Simulation summary

Formula, Space group, Functional, Remark, Result, experiment
ScCd7, Cmcm, r2SCAN, -, theoretical band gap 0.00 eV, -
Al1 C1 Cl2 N1 S1, Pm, r2SCAN+rVV10, -, density 2.14 g/cm³; energy above competing phases 190 meV/atom; cohesive energy 4.48 eV/atom, -
Ga5 Pd1, I4/mcm, r2SCAN+rVV10, -, highest plasma frequency of any direction 6.95 eV; difference between the highest and the lowest plasma frequency 3.08 eV, -
Co1 Mg1 Rh2, Fm3̄m, r2SCAN, -, volume 13.8 Å³ per atom, -
Pb2 S4 Zr1, I4/mmm, r2SCAN+rVV10, -, net magnetic moment 0.00 μB per atom, -
In1 K1 Te2, I4/mcm, PBE, -, density 4.69 g/cm³; energy above competing phases -62 meV/atom; cohesive energy 2.71 eV/atom, -
AgZnPO4, I-4, r2SCAN, -, volume 13.5 Å³ per atom, "AgZnPO4 (P21/c): volume 14.08 Å³/atom (296 K, diffraction)"
YVO4, I41/amd, r2SCAN, -, "highest vibration at Γ, without the longitudinal shift 914 cm⁻¹; strongest Raman line between 120 and 400 cm⁻¹ 382 cm⁻¹; scattering efficiency of the strongest Raman line between 120 and 400 cm⁻¹ 251.2 10⁻⁹ per cm and steradian; scattering efficiency of all the Raman lines between 120 and 400 cm⁻¹, longitudinal ones aside 481.1 10⁻⁹ per cm and steradian; share of the strongest Raman line between 120 and 400 cm⁻¹ in the spectrum's area 24 %", "highest zone-centre phonon 891 cm⁻¹ (powder, FT-Raman)"
O4 Po1 Th1, P4/mmm, r2SCAN, without LO-TO splitting, highest zone-center phonon frequency 572 cm⁻¹, -
Br4 Cu3 Ga3 Se4, I222, r2SCAN+D4, -, "holes' least distance to the next band, among the states near their edge 0.01 eV; hole mass in the lightest direction 1.17 mₑ; hole mass in the heaviest direction 11.58 mₑ; holes' distance to the next band at their edge 0.09 eV; ratio of the heaviest to the lightest hole mass within the layers 1.0; hole mass in the lightest direction within the layers 1.17 mₑ", -
Cl2 Hg1 Li2 S1, Cmc2₁, r2SCAN+rVV10, -, density 3.91 g/cm³; energy above competing phases 67 meV/atom; cohesive energy 3.05 eV/atom, -
PbSnSb2Te2, P3m1, PBEsol, -, formation energy -0.19 eV per atom, -
Tl3BiF6, R3, "Pollmann-Büttner model on r2SCAN+rVV10, with the ions' screening, across the indirect gap", -, binding energy of the indirect exciton with the ions' screening 0.4094 eV, -
Cl3 Rb1 Sr1, R3̄, r2SCAN+rVV10, -, lowest optical vibration 51 cm⁻¹; top vibration frequency 235 cm⁻¹, -
Bi2 Rb1 Zn2, I4/mmm, r2SCAN+rVV10, -, density 7.06 g/cm³; energy above competing phases 0 meV/atom; cohesive energy 2.08 eV/atom; states at Fermi level 0.21 per eV per atom, -
Cd5 I2 Se4, P4̄m2, r2SCAN, -, mean electron effective mass 0.18 electron masses, -